Computed values

- Au4SeS [P4mm]: HSE06 computed band gap 0.48 eV
- Tl3TiOBr5 [P1]: r2SCAN+rVV10 volume 28.9 Å³ per atom
- MnUO₄ [#166]: r2SCAN+U density 8.30 g/cm³, energy above competing phases 41 meV/atom [experiment: MnUO4 (Imma): density = 7.57 g/cm³ (X-ray density)]
- ThRuGa [#189]: r²SCAN shear modulus 37 GPa, Young's modulus 101 GPa
- MnTaNbO6 [P42nm]: r2SCAN+U density 6.63 g/cm³, energy above competing phases 25 meV/atom
- NaLuHf₂O₆ [#31]: G0W0 from r2SCAN (with r2SCAN's spin-orbit coupling added) computed least direct gap by G0W0 with spin-orbit coupling 7.00 eV, computed excess of the least direct gap over the band gap by G0W0 with spin-orbit coupling 0.00 eV
- CsCu2VSe4 [Ama2]: PBE computed band gap 0.91 eV
- Li₄Sn [#166], element: Li: r²SCAN mean binding energy of Li in the voids -0.06 eV per atom, mean voltage on filling with Li -0.06 V, swelling on filling with Li 44.8 %, Li atoms taken up per formula unit 2, energy above rivals once filled with Li 38 meV per atom
- Cs₂AgIBr₂ [#62]: HSEsol volume 40.5 Å³ per atom
- RbNa₃SnO₃ [#147]: r²SCAN density 2.94 g/cm³, cohesive energy 3.44 eV/atom
- CaThMo2O6 [Pmn21]: r²SCAN volume 12.6 Å³ per atom
- Ta₃B [#63]: r²SCAN energy of formation -0.34 eV per atom
- Li₃MgTaO₅ [#2]: PBE volume 9.7 Å³ per atom
- Rb₂Fe₄Se₃S₃ [#6]: HSE06 volume 27.6 Å³ per atom
- Ni2ZnGa [P4/mmm]: r²SCAN shear modulus 40 GPa, Young's modulus 110 GPa
- EuTa₂Os₄Si₂ [#139]: r²SCAN volume 17.0 Å³ per atom
- Cu3Au-type TaIr₃, (111) face: r²SCAN work function 5.34 eV
- BaAg₂PbS₃ [#166]: HSE06 computed least direct gap 1.42 eV, density 6.20 g/cm³, energy above competing phases 39 meV/atom
- EuMn₂P₂ [#164]: r²SCAN density 5.41 g/cm³, energy above competing phases -155 meV/atom, cohesive energy 4.10 eV/atom, states at Fermi level 0.43 per eV per atom
- TaS₂ [#194]: PBE volume 22.6 Å³ per atom [experiment: volume = 19.18 Å³/atom (diffraction)]
- Cs₂H₁₇ [#25]: HSE06 computed band gap 3.47 eV
- TiH [#225]: r²SCAN density 4.46 g/cm³, cohesive energy 3.87 eV/atom, states at Fermi level 0.777 per eV per atom
- V₃Pd₂H₃ [#139]: PBE net moment 0.00 μB per atom
- LaPt2Si2 [I4/mmm]: r²SCAN volume 18.4 Å³ per atom
- ordered Mg₀.₇₅Zn₀.₂₅Se [#215]: r2SCANh computed least direct gap 3.38 eV, density 3.73 g/cm³, energy above competing phases 16 meV/atom
- ScTiNi2 [Fm-3m]: r²SCAN computed band gap 0.00 eV
- RuPS [#14]: r²SCAN density 6.04 g/cm³, energy above competing phases 12 meV/atom, cohesive energy 4.90 eV/atom [experiment: density = 6.04 g/cm³ (arsenopyrite type, 298 K, X-ray density)]
- Mn₂CrO₆ [#1]: r2SCAN+U computed least direct gap 0.46 eV
- BaMn₂O₄ [#40]: r2SCAN+U+rVV10 computed least direct gap 1.96 eV
- LiTiP₂S₆ [#5]: r2SCAN+rVV10 volume 20.2 Å³ per atom
- Y6NiAl2 [Cm]: r²SCAN energy of formation -0.29 eV per atom
- beta-OsP₄: r2SCAN+rVV10 volume 15.6 Å³ per atom